When hexagonal Al2Co in P-62m, No. 189 is calculated with mTASK, the mean density of states in a window of roughly ±0.2 eV centred on EF is 0.289 states/eV per atom. When cubic RuTa2Ti in F-43m, No. 216 (at 9 GPa) is calculated with PET-OMat-S (machine-learned potential), the minimum optical phonon frequency ω_min at the Γ point (imaginary modes negative) is 171.8 cm-1. When trigonal GeBi4Te7 in P-3m1, No. 164 (ε_[11-20] = -0.8%, uniaxial) is calculated with r²SCAN+rVV10, the unit-cell edge length c is 24.49 Å, the ρ is 7.470 g cm⁻³, the average distance from each atom to its closest neighbor is 3.053 Å, the minimum distance from Te to its nearest neighbors is 2.998 Å, the longest Te–neighbour distance in the first coordination sphere is 3.263 Å and the average transverse strain is 0.255 %. Experiment gives unstrained GeBi4Te7 (P-3m1) a = 4.36, c = 23.92 Å (powder XRD). Experiment gives unstrained GeBi4Te7 (hexagonal, P-3m1) a density of 7.61 g/cm³. We ran DFT-r2SCAN on cubic PbHf3 in Pm-3m, No. 221 and found that its theoretical band gap is 0.0 eV. When Mg3CaO4 in Cmmm is calculated with DFT-PBEsol, the theoretical band gap is 4.0 eV. When SrAgBi in I41md is calculated with HISS, the theoretical band gap is 0.0 eV. We ran r²SCAN+D3(BJ)-ATM on monoclinic MgBa2B2O6 in C2/m, No. 12 and found that its theoretical band gap is 5.6 eV. When BaTa2O6 in P-31m is calculated with DFT (LDA), the minimum optical phonon frequency ω_min at the Γ point (imaginary modes negative) is 25.75 cm-1. When HfPtPd2 in P4/mmm is calculated with DFT-HSE06, the bulk modulus K is 211 GPa. We ran DFT-HSE06 on Cu2Co2PtNi in P4/mmm (remark: doubtful) and found that its V/N is 13 Å³/atom. We ran DFT-r2SCAN on isoferroplatinum (Pt3Fe) (biaxial ε∥ = +1.6%, (001) plane) (remark: not the ground state) and found that its minimum optical phonon frequency ω_min at the Γ point (imaginary modes negative) is 94.82 cm-1. When SbGa3NAs3 in Pm is calculated with DFT-PBEsol, the E_form is 0.0 eV/atom. We ran r²SCAN-L on tetragonal TiKF2Cl2 in P4/mmm, No. 123 and found that its net magnetization is 0.2 Bohr magnetons per atom. When orthorhombic Sn2Zn4AuCuCa2 in Amm2, No. 38 is calculated with DFT-PBEsol, the average distance from Cu to its 5 nearest neighbors is 2.455 Å. We ran DFT-PBEsol on tetragonal In2Rh in P4/mmm, No. 123 and found that its minimum optical phonon frequency ω_min at the Γ point (imaginary modes negative) is 84.80 cm-1. When trigonal ZrLiSe2 in P-3m1, No. 164 (+1.5% [0001] uniaxial strain, lateral dimensions fixed) is calculated with r²SCAN+SOC, the mean density of states in a window of roughly ±0.2 eV centred on EF is 0.410 states/eV per atom, the mean magnitude of the group velocity on the Fermi surface is 5.098 10⁵ m/s, the E(ε) − E(0) is 1.318 meV atom⁻¹ and the σ (uniaxial, tension positive) is 1.358 GPa. We ran r²SCAN+D3(BJ) on laitakarite (Bi4Se2S) and found that its mean density of states in a window of roughly ±0.2 eV centred on EF is 0.090 states/eV per atom. When tetragonal SnZn2SiAs4 in I-42m, No. 121 (biaxial ε∥ = -1.6%, (001) plane) is calculated with PET-OMAD-S (machine-learned potential), the minimum optical phonon frequency ω_min at the Γ point (imaginary modes negative) is 64.44 cm-1. When monoclinic BaGe2Br6 in C2/m, No. 12 is calculated with evGW0@r²SCAN, the theoretical band gap is 3.8 eV. When orthorhombic Si3Al5 in Cmmm, No. 65 is calculated with DFT-HSE06, the theoretical band gap is 0.0 eV. When orthorhombic WGeSi in Fdd2, No. 43 is calculated with r²SCAN+rVV10, the mean density of states in a window of roughly ±0.2 eV centred on EF is 0.362 states/eV per atom. When rhombohedral Al2ZnGeO6 in R3, No. 146 is calculated with DD-r²SCANH, the theoretical band gap is 7.1 eV. When PbHgS2 in C2/m is calculated with r²SCAN+rVV10, the Hg-site bond length averaged over the 3 nearest neighbours is 2.734 Å. When hexagonal GaAgSc in P-6m2, No. 187 (ε_[1-100] = -0.75%, uniaxial) is calculated with HISS, the minimum optical phonon frequency ω_min at the Γ point (imaginary modes negative) is 96.36 cm-1.